{"compound": "barium zirconium titanium oxide (Ba2ZrTiO6)", "space_group": "P4/mmm", "system": "-3% biaxial strain in the (001) plane", "method": "DFT-PBE", "calculated E_gap [eV]": 1.95, "measured": "unstrained Ba2ZrTiO6 (alloy, Pm-3m): band gap = 3.3 eV (diffuse reflectance)"}
{"compound": "nickel bismuthide", "space_group": "Fm-3m", "method": "DFT-PBE", "calculated E_gap [eV]": 0.00, "measured": "NiBi (B8_1, P63/mmc): band gap = 0 eV (a metal, no gap)"}
{"compound": "cubic perovskite silver tantalate", "method": "GW (G₀W₀@LDA)", "calculated E_gap [eV]": 3.03}
{"compound": "orthorhombic zinc monoantimonide", "system": "+2% uniaxial strain along [100], other dimensions held", "method": "DFT-HSE06", "calculated E_gap [eV]": 0.64, "measured": "unstrained ZnSb (Pbca): band gap = 0.49 eV (single crystal)"}
{"compound": "zirconia", "space_group": "C2/m", "system": "on the lattice of TiO2", "method": "PBEsol0", "calculated E_gap [eV]": 6.20, "measured": "unstrained ZrO2 (phase not stated): band gap = 5.8 eV"}
{"compound": "sodium lithium niobium oxide (NaLiNb2O6)", "space_group": "R32", "method": "DFT-PBE", "calculated E_gap [eV]": 2.28}
{"compound": "Cd6SeSTe4", "space_group": "P3", "system": "+2.4% uniaxial strain along [1-100]", "method": "GLLB-SC", "calculated E_gap [eV]": 0.96}
{"compound": "ordered Ta0.5Nb0.5N", "space_group": "P-6m2", "system": "+3% biaxial strain in the (0001) plane", "method": "DFT-r2SCAN", "calculated E_gap [eV]": 0.00}
{"compound": "Mg2AsCl", "space_group": "P3m1", "method": "GW (G₀W₀@LDA)", "calculated E_gap [eV]": 1.97}
{"compound": "indium gallium aluminum antimonide (In2GaAl2Sb5)", "space_group": "R3m", "system": "+1% uniaxial strain along [1-100], other dimensions held", "method": "PBE+D3", "calculated E_gap [eV]": 0.00}
{"compound": "Na2CO3", "space_group": "C2/m", "method": "PBE0@PBE", "calculated E_gap [eV]": 6.46}
{"compound": "CuPt-ordered GaP0.5As0.5", "method": "GW (G₀W₀@PBE)", "calculated E_gap [eV]": 1.84, "measured": "GaP0.5As0.5 (alloy, F-43m): band gap = 2.0 eV (300 K)"}
{"compound": "yttrium scandium bismuth oxide (YScBi2O6)", "space_group": "R3", "method": "DFT (LDA)", "calculated E_gap [eV]": 2.32}
{"compound": "WMoAl10", "space_group": "P312", "method": "RPBE+SOC", "calculated E_gap [eV]": 0.00}
{"compound": "intermetallic NiCu2Al", "space_group": "R-3m", "method": "WC", "calculated E_gap [eV]": 0.00}
{"compound": "WS3", "space_group": "Pm-3m", "system": "+4.5% biaxial strain in the (001) plane, other dimensions held", "method": "DFT-HSE06", "calculated E_gap [eV]": 0.00}